1. ThC12 in Fm-3m, on the lattice of ThB12: DFT-r2SCAN density of states within about 0.4 eV of the Fermi level 0.314 states/eV per atom
2. ZrHf<sub>2</sub>S<sub>2</sub>Se<sub>4</sub>, nanosheet, strained +1% along both in-plane axes: HSE06@PBE ionization potential 6.28 eV
3. ordered GaP<sub>0.25</sub>As<sub>0.5</sub>Sb<sub>0.25</sub> in Pmm2, orthorhombic: DFT-HSE06 (remark: doubtful: the step to a band edge, which was taken from another method's bands, may not hold here) theoretical smallest direct gap 1.058 eV
4. ReMoSe<sub>4</sub> in P-6m2, hexagonal, under 4.5 GPa: r²SCAN+D3(BJ) change in volume -8.085 %
5. NbMo2N3 in P-3m1: BLYP density of states within about 0.4 eV of the Fermi level 0.438 states/eV per atom
6. PtPdTi<sub>2</sub> in Pmm2, orthorhombic: DFT-PBEsol volume 15.1 Å³ per atom
7. rock-salt ytterbium(II) selenide in Fm-3m, cubic: DFT-r2SCAN density of states within about 0.2 eV of the Fermi level 0.629 states/eV per atom, mean Fermi velocity 1.244 10⁵ m/s
8. PtTiS<sub>4</sub> in P2/m, monoclinic: PET-MAD-S 1.6+D3(BJ) (machine-learned potential) shear modulus (Hill average) 24.46 GPa, Young's modulus (Hill average) 60.74 GPa, Poisson's ratio (Hill average) 0.242
9. VTi<sub>2</sub>CrC<sub>4</sub> in C2/m, monoclinic: MACE-MPA-0 (machine-learned potential) volume 9.2 Å³ per atom
10. SnCdPb<sub>3</sub>S<sub>5</sub> in I4mm, tetragonal: HSEsol theoretical band gap 0.49 eV
11. CaCu5-type Co<sub>5</sub>Y: DFT-PBEsol net magnetic moment 1.14 μB per atom [experiment: saturation moment per atom = 1.37 μB (CaCu5 type, 1.4 K)]
12. NiFeCl<sub>4</sub> in C2/m, monoclinic, under uniaxial strain of +0.8% in the [010] direction: rev-vdW-DF2 longest distance from Cl to its first shell of neighbours 2.451 Å, mean transverse strain -0.214 %
13. CdCaSi<sub>2</sub>O<sub>6</sub> in C2/c, monoclinic: SevenNet-0 (machine-learned potential) bulk modulus 91 GPa
14. LaTiO2S in P4/mmm, at 2 GPa: DFT-PBE volume 15.1 Å³ per atom
15. SnZrHf<sub>2</sub>O<sub>8</sub> in Pmm2, orthorhombic: RPBE mean electron effective mass 0.46 electron masses
16. tausonite (strontium titanium oxide), under 4 GPa: GW (G0W0 from PBE) theoretical band gap 3.27 eV [experiment: SrTiO3 (perovskite, Pm-3m) at ambient pressure: band gap = 3.25 eV (indirect)]
17. SnTiS<sub>4</sub>, nanosheet, in the unit cell of ZrSnS<sub>4</sub>: DFT-r2SCAN theoretical band gap 0.53 eV
18. In<sub>3</sub>CoNi<sub>2</sub> in Cmmm, orthorhombic: PET-OMat-S (machine-learned potential) shear modulus (Hill average) 46.96 GPa, Young's modulus (Hill average) 122.3 GPa, Poisson's ratio (Hill average) 0.302, longitudinal speed of sound in a polycrystal 4.481 km/s, transverse speed of sound in a polycrystal 2.387 km/s, elastic Debye temperature 305.9 K
19. ordered Ge<sub>0.5</sub>Si<sub>0.5</sub>O<sub>2</sub> in C222<sub>1</sub>, orthorhombic: DFT-PBEsol theoretical band gap 4.12 eV
20. AlGaO<sub>3</sub> in Cm, monoclinic, (001) plane strained biaxially by +1.5%: HSE06@PBE theoretical smallest direct gap 4.881 eV [experiment: AlGaO3 (alloy, R-3c): band gap = 6.45 eV (film, XPS energy-loss onset)]
21. InZn<sub>2</sub>AgSe<sub>4</sub> in Pm, monoclinic, under biaxial strain of -3.6% in the (001) plane, other dimensions fixed: DFT (LDA) energy relative to the unstrained cell 31.42 meV/atom, mean in-plane stress, positive in tension -6.075 GPa
22. ordered Ge<sub>0.5</sub>Sn<sub>0.5</sub>AlO<sub>3</sub> in R3, rhombohedral: DFT-PBEsol (remark: doubtful: it includes the strain energy of another functional's geometry) formation energy -2.16 eV per atom
23. ordered Cs<sub>0.5</sub>K<sub>0.5</sub>Br in P-3m1, trigonal: DFT-PBE static dielectric constant 6.2
24. Fe<sub>3</sub>V<sub>3</sub>C<sub>4</sub> in Amm2, orthorhombic: DFT-PBE volume 9.2 Å³ per atom
25. CsCl-type CdLu in Pm-3m, cubic: DFT-PBEsol volume 23.6 Å³ per atom
26. alpha-cristobalite SiO2 in P41212: DFT (LDA) volume 12.6 Å³ per atom [experiment: volume = 14.40 Å³/atom (338 K, diffraction)]
27. orthorhombic indium(II) sulfide: DFT-PBEsol lattice constant a 4.367 Å, lattice constant b 10.66 Å, lattice constant c 3.942 Å, density 5.317 g/cm³, mean distance to the nearest neighbour 2.514 Å [experiment: a = 4.443, b = 10.642, c = 3.94 Å (diffraction, on the paper's own axes), density = 5.18 g/cm³]
28. Te<sub>2</sub>V<sub>2</sub>O<sub>9</sub> in Fdd2, orthorhombic, (001) plane strained biaxially by +1.5%: DFT-PBEsol volume 13.1 Å³ per atom [experiment: unstrained Te2V2O9 (Fdd2): volume = 13.21 Å³/atom (diffraction)]
29. ordered Mg<sub>0.75</sub>Zn<sub>0.25</sub>O in P4/mmm, tetragonal: PBE0 theoretical smallest direct gap 5.715 eV
30. simple cubic Ge in Pm-3m: DFT-PBE (remark: doubtful: the k-mesh, or the interpolation on it, may be too coarse) bulk modulus 69 GPa [experiment: Ge (Fd-3m): bulk modulus = 77.2 GPa (isothermal)]
31. ZnMn<sub>2</sub>S<sub>3</sub> in C2/m, monoclinic, ordered variant in Immm: DFT-PBEsol (remark: not the ground state) lattice constant a 6.089 Å, lattice constant b 10.67 Å, lattice constant c 3.502 Å, density 4.840 g/cm³, mean distance to the nearest neighbour 2.488 Å
32. Ni<sub>3</sub>Pt in C2/m, monoclinic, FM: PW91 density of states within about 0.4 eV of the Fermi level 1.489 states/eV per atom, spin polarisation near the Fermi level -59.11 %, largest spin moment on one atom 0.785 μB